Computed values

Ca3Ag3PAs2 [P-6] by PET-OMat-S (machine-learned potential) → incompressibility 61 GPa
Pt2Si [P-62m] by LDA+SOC → near-Fermi-level density of states (DOS, window half-width ≈ 0.2 eV) 0.202 states/eV per atom
TaTiN [P4/nmm], -0.5% biaxial strain in the (100) plane by PET-OMat-S (machine-learned potential) → cell volume per atom 13 Å³/atom
RbMg2AsSe [I-4m2] by GGA-PBEsol → ΔE_f -0.7 eV atom⁻¹
Fe8Co7Ni [P4/mmm], (001) plane strained biaxially by +0.5% by WC → near-Fermi-level density of states (DOS, window half-width ≈ 0.4 eV) 0.809 states/eV per atom, spin polarisation near the Fermi level -59.08 %, largest single-site spin moment (m_max) 2.844 Bohr magnetons
Co3PtNi3 [R3m] by GGA-PBE → magnetic moment 1.0 μB/atom
phosphorus(III) iodide [R-3], under an applied pressure of 2 GPa by HSE → calculated minimum direct band gap 2.681 eV
LuYO3 [P3m1] by SevenNet-l3i5 (machine-learned potential) → G_VRH 35.35 GPa, Young's modulus (Voigt–Reuss–Hill average) 98.06 GPa, c11 251.3 GPa, c12 148.5 GPa, c13 96.30 GPa, c33 169.3 GPa
rocksalt manganese monotelluride by PET-OMat-S (machine-learned potential) (remark: not the ground state; without LO-TO splitting) → highest phonon wavenumber at q = 0 (without LO–TO splitting) 134 cm^-1; vs measured: MnTe (F-43m): highest zone-centre phonon = 190 cm⁻¹ (film, 17 K, Raman scattering)
Hf5S6Se4 [Cm], (001) plane strained biaxially by -1% by HSE06@PBE → calculated minimum direct band gap 1.417 eV
Al3Nb3N8 [P-6] by GGA-PBE → calculated minimum direct band gap 1.219 eV
PtNi3Si4 [Pm] by GGA-PBE → ρ_calc 7.697 g/cm³, mean nearest-neighbour distance 2.322 Å, unit-cell parameter a 5.286 Å, lattice parameter b 3.425 Å, unit-cell edge length c 5.762 Å, lattice angle β of the conventional cell 90.21 °
TiWO5 [Amm2], (001) plane strained biaxially by +3.6% by GGA-PBEsol → cell volume per atom 14 Å³/atom
MnCoAs4 [P2/m], -2% biaxial strain in the (001) plane by SevenNet-0 (machine-learned potential) → strain energy per atom 6.260 meV per atom, average in-plane normal stress (+ tensile, − compressive) -3.279 GPa
cubic RbNiF3 [Pm-3m], on the lattice of KNiF3 by SevenNet-l3i5 (machine-learned potential) → maximum phonon frequency at Γ (simulation cell) 480.4 cm^-1
SrAl3Ga [F222] by GGA-PBE → calculated bandgap 0.0 eV
BaLi2Se2 [I4/mmm] by WC (remark: doubtful) → electron band mass 0.42 m_0
TaGa3 [I4/mmm], +2% biaxial strain in the (001) plane, other dimensions held by GGA-PBEsol (remark: without LO-TO splitting) → highest phonon wavenumber at q = 0 (without LO–TO splitting) 204 cm^-1
Cs2AgYI6 [P4/mmm] by PET-OMAD-S (machine-learned potential) → c44 3.28 GPa, Poisson's ratio from the Hill-averaged bulk and shear moduli 0.308, longitudinal wave speed c_L in a polycrystal 2.238 km s⁻¹, S-wave velocity of the polycrystalline material 1.179 km s⁻¹, Θ_D (elastic) 112.0 K
Pt6SbP [I4mm] by r²SCAN → calculated bandgap 0.0 eV
SrTiO3 [Amm2] by PET-MAD-S 1.6+D3(BJ) (machine-learned potential) → cell volume per atom 12 Å³/atom; vs measured: SrTiO3 (Pm-3m): volume = 11.85 Å³/atom (diffraction)
TaVS5 [P2/m], at 6 GPa by GGA-PBEsol → unit-cell parameter a 4.504 Å, lattice parameter b 3.744 Å, unit-cell edge length c 14.59 Å, ρ_calc 5.303 g/cm³, mean nearest-neighbour distance 2.286 Å, shortest V–neighbor distance in the first coordination shell 2.212 Å
Mo2Ru3 [P-3m1] by GGA-PBEsol → ΔE_f 0.1 eV atom⁻¹
LiAgCl2 [R-3m], -1.6% [1-100] uniaxial strain by optB88-vdW → minimum optical phonon frequency ω_min at the Γ point (imaginary modes negative) 77.62 cm^-1